How well do first-principles methods describe C15 Au2Pb?

Lattice constant a
- calculated, PBEsol: 7.952 Å
- calculated, PBE: 8.116 Å
- calculated, r2SCAN: 8.047 Å
- experiment: 7.911 Å (cubic Laves, 298 K, powder X-ray diffraction)
- experiment: 7.92 Å (fcc)
- experiment: 7.93 Å (cF24)
- experiment: 7.94 Å (MgCu2 type)

Plasma energy
- calculated, r2SCAN: 2.55 eV
- experiment: 3.9 eV (a mean that includes the distorted phases below 97 K, from 9 to 300 K, by optical reflectivity, on a single crystal)

Volume
- calculated, PET-OMAD-S (machine-learned potential): 20.91 Å³/atom
- calculated, revPBE: 22.89 Å³/atom
- calculated, PET-MAD-S 1.6 (machine-learned potential): 21.84 Å³/atom
- calculated, EAM (force field): 21.09 Å³/atom
- calculated, LDA: 20.58 Å³/atom
- calculated, PBE: 22.26 Å³/atom
- calculated, SevenNet-0 (machine-learned potential): 22.28 Å³/atom
- calculated, PBEsol: 20.96 Å³/atom
- calculated, revTPSS: 21.03 Å³/atom
- calculated, SCAN: 21.07 Å³/atom
- calculated, AM05: 20.93 Å³/atom
- calculated, PET-OMat-S (machine-learned potential): 22.23 Å³/atom
- calculated, r2SCAN: 21.71 Å³/atom
- calculated, WC: 21.29 Å³/atom
- experiment: 20.75 Å³/atom (diffraction)

Band gap
- calculated, HSE06+D3(BJ): 0.00 eV
- calculated, r2SCAN: 0.00 eV
- calculated, PBE: 0.00 eV
- calculated, LDA: 0.00 eV
- calculated, HSE06: 0.00 eV
- calculated, PBEsol: 0.00 eV
- calculated, LDA (VWN): 0.00 eV
- calculated, SCAN: 0.00 eV
- calculated, revTPSS: 0.00 eV
- calculated, TPSS: 0.00 eV
- calculated, mBJ: 0.00 eV
- calculated, AM05: 0.00 eV
- calculated, revPBE: 0.00 eV
- calculated, WC: 0.00 eV
- experiment: 0 eV (a metal, no gap)

Formation energy
- calculated, SevenNet-0 (machine-learned potential): -0.082 eV/atom
- calculated, PET-OMat-S (machine-learned potential): -0.086 eV/atom
- calculated, r2SCAN: -0.058 eV/atom
- calculated, PET-MAD-S 1.6 (machine-learned potential): -0.052 eV/atom
- experiment: -9.3 kJ/mol, or -0.03213 eV/atom (formation enthalpy, 298 K, drop solution calorimetry in liquid lead)
- experiment: -9.29 kJ/mol, or -0.0321 eV per atom (formation enthalpy, at 298 K, by solution calorimetry in liquid lead)